DFT results

EuZrS2F2 (space group P4mm, tetragonal)
functional: SevenNet-0 (machine-learned potential)
lowest optical-branch frequency at the BZ center (negative for an imaginary mode): 81.86 cm-1

MoMnO4 (space group Cmmm, orthorhombic)
functional: PET-OMat-S (machine-learned potential)
remark: without LO-TO splitting
top zone-centre optical mode: 651 cm-1
expt.: MoMnO4 (C2/m): highest zone-centre phonon = 944 cm⁻¹ (powder, Raman spectroscopy)

SrCaCu2O4 (space group P4/mmm), -3% biaxial strain in the (110) plane
functional: DFT-LDA
mean density of states in a window of roughly ±0.2 eV centred on E_F: 0.177 states/eV per atom

InGaScAlO6 (space group Cm), -1.5% uniaxial strain along [010]
functional: DFT (PBEsol)
unit-cell parameter a: 11.81 Å
length of lattice vector b: 3.055 Å
c-axis length: 6.478 Å
crystal density: 5.229 g/cm3
avg. NN distance r_NN: 1.913 Å
shortest bond length from O to its first coordination sphere: 1.792 Å

YSc2AlN4 (space group C2, monoclinic), biaxially strained by +1.5% in the (100) plane
functional: DFT (PBEsol)
remark: doubtful: the gap is so narrow that the bands may be inverted
m_h* (harmonic average over directions): 0.308 m0

PbAs2Se2Te2 (space group R-3m, rhombohedral)
functional: PBE+rVV10L
atomic volume: 27.3 A^3/atom

GeSi2C2 (space group R3m, rhombohedral), at p = 3 GPa
functional: rev-vdW-DF2
atomic volume: 12.5 A^3/atom

LiInW2O8 (space group C2/c, monoclinic), shear strain of +4.5% between the [100] and [010] directions
functional: PET-OMat-S (machine-learned potential)
strain-induced change in total energy: 3.043 meV per atom
τ_shear: 1.796 GPa

wurtzite BN, biaxially strained by +0.5% in the (10-10) plane
functional: HSE06+D3(BJ)
theoretical min. direct gap: 9.929 eV
expt.: BN (hexagonal (layered), P63/mmc): smallest direct gap = 6.42 eV (film, 300 K, photocurrent excitation spectroscopy)

Mn2NiTeO6 (space group P2_1/c, monoclinic)
functional: PBE+U
atomic volume: 11.2 A^3/atom

LaYSc2O6 (space group P-3m1, trigonal)
functional: PBE0
theoretical min. direct gap: 5.652 eV

KBiNb2O6 (space group P4/mmm, tetragonal)
functional: SevenNet-l3i5 (machine-learned potential)
atomic volume: 13.6 A^3/atom